Crystal, Space group, Case, Method, Remark, Electronic permittivity, measured
chalcopyrite CuGaS2, -, using r2SCAN+D4 cell and atomic positions, DFT (r2SCAN), -, 7.39, electronic permittivity = 6.15 (298 K)
rock salt BrRb, "Fm-3m, No. 225", -, revPBE+D3, -, 2.45, electronic permittivity = 2.33
orthorhombic GeS, "Pnma, No. 62", -, DFT (PBEsol), -, 16.4, electronic permittivity = 14.8 (along c)
columbite CoNb2O6, -, -, BLYP, -, 7.14, -
diopside (CaMgO6Si2), -, -, r²SCAN+D3, -, 2.86, -
T′-CuNd2O4, "I4/mmm, No. 139", structure relaxed with r2SCAN+rVV10, hybrid DFT (HSE06), on the structure from r²SCAN+rVV10, 4.72, -
orthorhombic YFeO3, Pnma, on the r2SCAN+rVV10 structure, hybrid DFT (HSE06), on the structure from r²SCAN+rVV10, 4.96, -
cubic INa, "Fm-3m, No. 225", -, r²SCAN+D3, -, 3.21, electronic permittivity = 3.01 (290 K)
zinc blende GaP, -, using r2SCAN+D4 cell and atomic positions, DFT (r2SCAN), -, 9.30, electronic permittivity = 9.03 (zincblende)
perovskite RbMnF3, Pm-3m, on the r2SCAN+U structure, hybrid DFT (HSE06), on the structure from r²SCAN+U, 2.26, "electronic permittivity = 2.09 (single crystal, infrared reflectivity at room temperature)"
orthorhombic Na2O7W2, "Cmce, No. 64", -, RPBE, -, 3.04, -
cubic O8Te3Zr, "Ia-3, No. 206", -, HSEsol, -, 4.13, -